Calculated properties

PBE predicts that Al<sub>4</sub>Cs<sub>6</sub>O<sub>9</sub> (R-3m) has a volume of 19.9 Å³/atom.
HSE06 gives AlCuSiTe<sub>4</sub> (I-4) a calculated band gap of 1.10 eV.
r2SCAN gives TlPd<sub>2</sub>Y<sub>5</sub> (I4/mcm) a largest atomic moment of 0.05 μB, a magnetisation of 0.04 T and a size of the spin polarisation at Fermi level of 1 %.
Experimentally, AlOCl (Pmmn) has a volume of 16.71 Å³/atom (diffraction). r2SCAN predicts that aluminium oxychloride (Pmmn) has a volume of 15.4 Å³/atom.
r2SCAN predicts that Au<sub>2</sub>Ge<sub>5</sub>Te<sub>6</sub>Se<sub>2</sub> (P-3m1) has an energy of formation of -0.04 eV/atom.
r²SCAN+rVV10 predicts that PaTe (Pm-3m) (remark: the magnetic order is undecided) has a net moment of 0.79 μB/atom.
In the lab, La3Rh4Ge4 (U3Ni4Si4 type, Immm) shows a density of 8.32 g/cm³. r2SCAN gives La3Rh4Ge4 (I4/mmm) a density of 8.20 g/cm³, a cohesive energy of 5.39 eV/atom and a states at Fermi level of 0.519 per eV per atom.
r²SCAN+rVV10 gives CsBePS4 (I-4) a volume of 25.2 Å³/atom.
r2SCAN gives Y<sub>3</sub>LiBr<sub>2</sub> (P-3m1) a volume of 26.8 Å³/atom.
r²SCAN+rVV10 gives ZnTlCl<sub>3</sub> (P6<sub>3</sub>/mmc) a volume of 24.0 Å³/atom.
r2SCAN predicts that Y2MgSn2 (P4/mbm) has a density of 5.53 g/cm³, an energy above competing phases of 15 meV/atom, a cohesive energy of 4.03 eV/atom and a states at Fermi level of 0.30 per eV per atom.
r²SCAN+rVV10 predicts that the CaLi (210) surface (Pm-3m) has a surface energy of 0.59 J/m2.
HSE06 predicts that wolframite-type InVO4 (P2/c) has a calculated band gap of 3.05 eV.
As measured, MnAs (P63/mmc) has an ordered moment of 3.5 μB (NiAs type, powder, for Mn, 130 K, magnetic form factor extrapolated to zero scattering vector, neutron diffraction) and a saturation magnetisation of 1.09 T (extrapolated to 0 K). PBE predicts that alpha-MnAs (P63/mmc) has a largest atomic moment of 2.87 μB, a magnetisation of 1.05 T, a size of the spin polarisation at Fermi level of 27 % and a lead of parallel spins over the best other order of 2 meV per magnetic atom.
Our DFT code (PBEsol) gives Cu: the Cu(111) surface with 2 Cu and 1 Si added, structure be2ea7 an energy from the start of 0.05 eV.
HSE (33% exact exchange) defect energies in mass action predicts that Zn-doped AlSb (10^18.6 cm⁻³) grown at 600 °C with an anion share of 0.55 has a log10 of the holes per cm³ of 18.60, a log10 of the compensating charge per cm³ of 13.42 and a supersaturation of -0.405 eV.
effective-mass theory with HSE06 parameters and dopant level, in ionisation statistics gives C-doped InP (1.5×10¹⁴ cm⁻³) under +0.6% strain a freeze-out temperature of 55.4 K.
HSE06 predicts that YNaNH (P4/mmm) has a volume of 13.9 Å³/atom.
r2SCAN predicts that neutral Vac<sub>Si</sub> in beryllium aluminum silicate (P6/mcc) (Si-rich) has a defect formation energy of 14.49 eV.
r2SCAN predicts that silver aluminate (Pna2<sub>1</sub>) has an electronic permittivity by r2SCAN of 3.86.
Our DFT code (PBEsol) gives MgO: MgO with 1 C and 2 O added, and 2 Mg removed, in charge state −2, structure 367bcf an energy from the start of -2.22 eV.
r²SCAN+rVV10 gives the ZnRu<sub>3</sub>Ba<sub>2</sub>P<sub>4</sub> (001) surface (P4/nmm) a surface energy of 0.89 J/m2.
r²SCAN+rVV10 predicts that CaSnO3 (R-3) has an energy of formation of -2.56 eV/atom.
VASP (PBEsol) gives aluminum-doped 4H-SiC with a doping concentration of 10^17.5 cm⁻³, grown at 1200 °C, an anion share of 1 and a hydrogen pressure of 10^−1 bar (remark: hydrogen from H2 or its compound with the anion, whichever gives it the lower chemical potential) a log10 of the holes per cm³ of 17.09 and a supersaturation of -0.976 eV.